Simulation summary

crystal & symmetry & system & method & remark & work function [eV] & expt. \\
\hline
tetragonal AgFeAs & P4/nmm & (001) surface, 6.1 Å thick film & DFT-PBE & doubtful & 3.52 & - \\
PdCoO$_2$ delafossite & - & (11$\bar{2}$0) surface, 7.2 Å thick film & DFT-PBE & - & 4.69 & PdCoO2 (R-3m): work function = 7.8 eV (single crystal, (0001) face, scanning tunnelling microscopy) \\
FePt & - & (110) film, about 11 Å thick ({100} on the underlying cubic axes), with Si for the outermost Fe & DFT-PBEsol & - & 4.90 & - \\
orthorhombic WCrSi$_4$ & Cmmm & (100) surface, 6.6 Å thick film & DFT (LDA) & doubtful & 4.55 & - \\
PtSeTe & P-3m1 & (10-10) surface, 13.6 Å film & DFT-PBE & - & 4.95 & - \\
cubic CoMn & Pm$\bar{3}$m & (110) surface, 6.0 Å thick film & DFT-PBEsol & - & 4.80 & - \\
NbWS$_4$ & - & ultrathin sheet & DFT-PBE & - & 5.88 & - \\
tetragonal InBi & P4/nmm & (001) surface, 9.8 Å thick film & DFT-PBE & - & 4.35 & - \\
trigonal NiCu$_2$Al$_3$ & P$\bar{3}$m1 & (10$\bar{1}$0) surface, 10.7 Å thick film & DFT-PBEsol & - & 4.52 & - \\
TiNi2Al3 & P-3m1 & (10-10) surface, 9.7 Å film & DFT-PBE & - & 4.09 & - \\
cubic PtNiSi & F$\bar{4}$3m & (110) surface, 7.8 Å thick film & DFT (LDA) & - & 5.16 & - \\
Pt$_2$Ni & - & film with its surfaces parallel to the (0001) planes, thickness ≈ 13 Å, indexed as {111} in the underlying cubic cell, Pd substituted for the outermost Pt & DFT (LDA) & - & 5.45 & - \\